KTlSe2 (space group I4/mcm) by r²SCAN => computed max. energy gap near E_F 1.377 eV, computed E_LUMO − E_HOMO 1.377 eV
CdCsF₅K₂ (space group Immm, no. 71), neutral potassium interstitial (Kᵢ), 36-atom supercell by HSE06 => computed max. energy gap near E_F 6.138 eV, computed E_LUMO − E_HOMO 0.000 eV
zinc-blende CdSe by B3LYP => computed max. energy gap near E_F 1.554 eV, computed E_LUMO − E_HOMO 1.554 eV; vs experimental value: band gap 1.7 eV (zincblende, 300 K)
Cl₂Cs₂F₄Se (space group I4/m, no. 87) by AM05 => computed max. energy gap near E_F 3.079 eV, computed E_LUMO − E_HOMO 3.079 eV
CdHg2ZnS4 (space group I-42m) by DD-PBE0 => computed max. energy gap near E_F 1.270 eV, computed E_LUMO − E_HOMO 1.270 eV
zinc-blende MgSe (space group F-43m, no. 216), magnesium-site silicon (SiMg), dopant: Si, 12.5% by HSE06 => computed max. energy gap near E_F 1.335 eV, computed E_LUMO − E_HOMO 1.335 eV; vs experimental value: undoped MgSe (zinc blende, F-43m): band gap 4.05 eV (300 K)
As₅Ga₂In₅P₂ (space group Imm2, no. 44) by HSE06 => computed max. energy gap near E_F 0.877 eV, computed E_LUMO − E_HOMO 0.877 eV
LaMnO₆Sb (space group P312, no. 149), neutral oxygen interstitial (Oᵢ), 27-atom supercell by HSE06 => computed max. energy gap near E_F 3.496 eV, computed E_LUMO − E_HOMO 3.496 eV, total magnetic moment per cell 9 Bohr magnetons, largest single-site spin moment (m_max) 2.735 Bohr magnetons
wurtzite GaP (space group P6₃mc, no. 186), gallium-site arsenic (AsGa), 1 out of 24 by PBEsol => computed max. energy gap near E_F 0.655 eV, computed E_LUMO − E_HOMO 0.655 eV; vs experimental value: GaP (P63mc): band gap 2.19 eV (nanostructure, film, 10 K, photoluminescence excitation)
ordered Ga₀.₆₂₅Al₀.₃₇₅Te₀.₃₇₅Se₀.₆₂₅ (space group P3m1, no. 156), gallium-site silicon (SiGa) (site 4 of 5), 1 out of 15 by r2SCAN+D3(BJ) (remark: doubtful) => computed max. energy gap near E_F 0.398 eV
ordered Ge₀.₁₂₅Si₀.₈₇₅ (space group P2/c, no. 13), germanium-site phosphorus (PGe), 1 out of 4 by HSE06 => computed max. energy gap near E_F 1.091 eV, computed E_LUMO − E_HOMO 0.000 eV
Cs₂F₅OSb (space group I4mm, no. 107), cesium-site potassium (KCs), 1 out of 8 by HSE06 => computed max. energy gap near E_F 5.126 eV, computed E_LUMO − E_HOMO 5.126 eV
ilmenite-type LiNbO₃ (space group R-3, no. 148), niobium-site indium (InNb), 1 out of 8 by r²SCAN => computed max. energy gap near E_F 3.586 eV, computed E_LUMO − E_HOMO 0.659 eV; vs experimental value: LiNbO3 (R3c): optical gap 3.9 eV (single crystal, 298 K, approximate, absorption edge near 320 nm, undoped, unreduced)
hexagonal InGaO3 (space group P63/mmc), Pd substituting for In, 1 in 8 by PBEsol => computed max. energy gap near E_F 1.147 eV, computed E_LUMO − E_HOMO 0.000 eV; vs experimental value: undoped InGaO3 (β-Ga2O3 type, C2/m): band gap 3.3 eV (approximate)
CsCu₃S₂ (space group P-3m1, no. 164), neutral cesium vacancy (VCs), 36-atom supercell by HSE06 => computed max. energy gap near E_F 2.767 eV, computed E_LUMO − E_HOMO 0.000 eV
ordered CdS₀.₅Se₀.₅ (space group Pmm2, no. 25), cadmium-site gallium (GaCd) (site 5 of 6), 1 out of 16 by HSE06 => computed max. energy gap near E_F 1.377 eV, computed E_LUMO − E_HOMO 0.000 eV